Calculated properties

[DFT (PBE)] LiScBi2O7 (space group C2): lowest Γ-point phonon frequency excluding acoustic modes (imaginary reported as negative) = 62.09 cm⁻¹
[CHGNet 0.3.0 (machine-learned potential)] Cr2O3S3 (space group Cmmm): lowest Γ-point phonon frequency excluding acoustic modes (imaginary reported as negative) = -320.0 cm⁻¹
[DFT (PBE)] Sr2ZrHfO6 (space group P4/mmm), on the lattice of Ba2ZrHfO6: lowest Γ-point phonon frequency excluding acoustic modes (imaginary reported as negative) = -135.7 cm⁻¹, orientationally averaged electronic relative permittivity εr,∞ = 4.491, n∞ (orientational average) = 2.119, refractive index difference ne − no = 0.001
[PET-OMat-S (machine-learned potential)] δ-TiN, uniaxially strained by -1.5% along [001]: lowest Γ-point phonon frequency excluding acoustic modes (imaginary reported as negative) = 477.1 cm⁻¹
[r2SCAN meta-GGA] In2GaAlAs4 (space group P-4m2, No. 115), keeping the In2GaAlSb4 lattice: lowest Γ-point phonon frequency excluding acoustic modes (imaginary reported as negative) = 46.27 cm⁻¹
[GFN1-xTB (tight binding)] SnSi3 (space group P-3m1, No. 164): lowest Γ-point phonon frequency excluding acoustic modes (imaginary reported as negative) = 34.89 cm⁻¹
[r2SCAN meta-GGA] ZrN (space group P63/mmc), -3% uniaxial strain along [1-100], other dimensions held: lowest Γ-point phonon frequency excluding acoustic modes (imaginary reported as negative) = 181.3 cm⁻¹
[DFT (PBEsol)] LiBSiS4 (space group I-4, No. 82): lowest Γ-point phonon frequency excluding acoustic modes (imaginary reported as negative) = 123.3 cm⁻¹
[DFT-LDA] Sr2ZrPbO6 (space group P4/mmm): lowest Γ-point phonon frequency excluding acoustic modes (imaginary reported as negative) = -188.3 cm⁻¹, orientationally averaged electronic relative permittivity εr,∞ = 4.802, n∞ (orientational average) = 2.191, refractive index difference ne − no = -0.023
[DFT (PBEsol)] rorisite (CaFCl) (space group P4/nmm), at 2.5 GPa: lowest Γ-point phonon frequency excluding acoustic modes (imaginary reported as negative) = 153.9 cm⁻¹, orientationally averaged electronic relative permittivity εr,∞ = 3.203, n∞ (orientational average) = 1.790, refractive index difference ne − no = -0.032 [lab value: CaFCl (P4/nmm) at ambient pressure: refractive index 1.635 (at 589 nm, along c)]
[SevenNet-0 (machine-learned potential)] Ge2ZrHfO6 (space group Pmm2, No. 25): lowest Γ-point phonon frequency excluding acoustic modes (imaginary reported as negative) = -263.1 cm⁻¹
[DFT (PBEsol)] TiMo2 (space group I4/mmm, No. 139): lowest Γ-point phonon frequency excluding acoustic modes (imaginary reported as negative) = 225.9 cm⁻¹
[DFT (PBE)] CdZnS2 (space group P3m1), +4.5% biaxial strain in the (0001) plane, other dimensions held: lowest Γ-point phonon frequency excluding acoustic modes (imaginary reported as negative) = 42.00 cm⁻¹
[PET-OMAD-S (machine-learned potential)] Li2CaI4 (space group P-42m): lowest Γ-point phonon frequency excluding acoustic modes (imaginary reported as negative) = 28.29 cm⁻¹
[PET-MAD-S 1.6 (machine-learned potential)] rutile SnO2 (space group P42/mnm, No. 136), under +1.2% shear between [100] and [001]: lowest Γ-point phonon frequency excluding acoustic modes (imaginary reported as negative) = 117.2 cm⁻¹
[MACE-MPA-0 (machine-learned potential)] Hf2Si2SeS (space group P4mm, No. 99), uniaxially strained by +1% along [001]: lowest Γ-point phonon frequency excluding acoustic modes (imaginary reported as negative) = 91.19 cm⁻¹
[MACE-MPA-0+D3(BJ) (machine-learned potential)] AgO4I (space group I-42m, No. 121): lowest Γ-point phonon frequency excluding acoustic modes (imaginary reported as negative) = 59.81 cm⁻¹
[MACE-MPA-0 (machine-learned potential)] NdGaGe (space group P-6m2, No. 187) (remark: not the ground state): lowest Γ-point phonon frequency excluding acoustic modes (imaginary reported as negative) = -63.56 cm⁻¹
[DFT (PBE)] GeSi5 (space group P3m1), at 4 GPa: lowest Γ-point phonon frequency excluding acoustic modes (imaginary reported as negative) = 61.14 cm⁻¹
[DFT (PBE)] Ca2SSe (space group P-6m2, No. 187): lowest Γ-point phonon frequency excluding acoustic modes (imaginary reported as negative) = 99.58 cm⁻¹, orientationally averaged electronic relative permittivity εr,∞ = 4.175
[GFN1-xTB (tight binding)] Bi2Te3 (space group R-3m, No. 166): lowest Γ-point phonon frequency excluding acoustic modes (imaginary reported as negative) = 46.08 cm⁻¹
[MACE-MPA-0 (machine-learned potential)] Sc2GaAl3N6 (space group Cm): lowest Γ-point phonon frequency excluding acoustic modes (imaginary reported as negative) = 94.61 cm⁻¹
[PET-MAD-S 1.6 (machine-learned potential)] KSc2AgS4 (space group P2/m, No. 10): lowest Γ-point phonon frequency excluding acoustic modes (imaginary reported as negative) = -36.89 cm⁻¹
[r2SCAN+rVV10] SiC (space group P-6m2, No. 187), (0001) biaxial strain, ε = +1.2%: lowest Γ-point phonon frequency excluding acoustic modes (imaginary reported as negative) = 63.35 cm⁻¹
[MACE-MPA-0 (machine-learned potential)] K2TaNbO6 (space group Fm-3m): lowest Γ-point phonon frequency excluding acoustic modes (imaginary reported as negative) = -137.9 cm⁻¹
[DFT (PBEsol)] YGaAlN3 (space group P3m1, No. 156), keeping the InGaAlN3 lattice: lowest Γ-point phonon frequency excluding acoustic modes (imaginary reported as negative) = 52.50 cm⁻¹, orientationally averaged electronic relative permittivity εr,∞ = 6.544
[DFT (PBEsol)] wurtzite BAs: lowest Γ-point phonon frequency excluding acoustic modes (imaginary reported as negative) = 130.3 cm⁻¹, orientationally averaged electronic relative permittivity εr,∞ = 9.718
[DFT (PBEsol)] KSn2AsBr2 (space group P-6m2), +3.6% shear strain between [0001] and [11-20]: lowest Γ-point phonon frequency excluding acoustic modes (imaginary reported as negative) = 45.86 cm⁻¹
[LDA+U] Pb2ZrTiO6 (space group Imm2, No. 44): lowest Γ-point phonon frequency excluding acoustic modes (imaginary reported as negative) = -103.9 cm⁻¹
[DFT-LDA] SnSiGe2 (space group P3m1, No. 156), (0001) biaxial strain, ε = +3%: lowest Γ-point phonon frequency excluding acoustic modes (imaginary reported as negative) = 47.71 cm⁻¹
[r2SCAN meta-GGA] SrTiO3 (space group Amm2, No. 38), under uniaxial strain of +1.6% in the [100] direction, other dimensions fixed: lowest Γ-point phonon frequency excluding acoustic modes (imaginary reported as negative) = -158.3 cm⁻¹, orientationally averaged electronic relative permittivity εr,∞ = 5.507, n∞ (orientational average) = 2.347 [lab value: unstrained SrTiO3 (Pm-3m): electronic permittivity 6.1 (refractive index squared), refractive index 2.409 (single crystal, at 589 nm, Verneuil boule)]
[PET-OMAD-S (machine-learned potential)] W5Mo2C7 (space group Cm, No. 8): lowest Γ-point phonon frequency excluding acoustic modes (imaginary reported as negative) = 95.24 cm⁻¹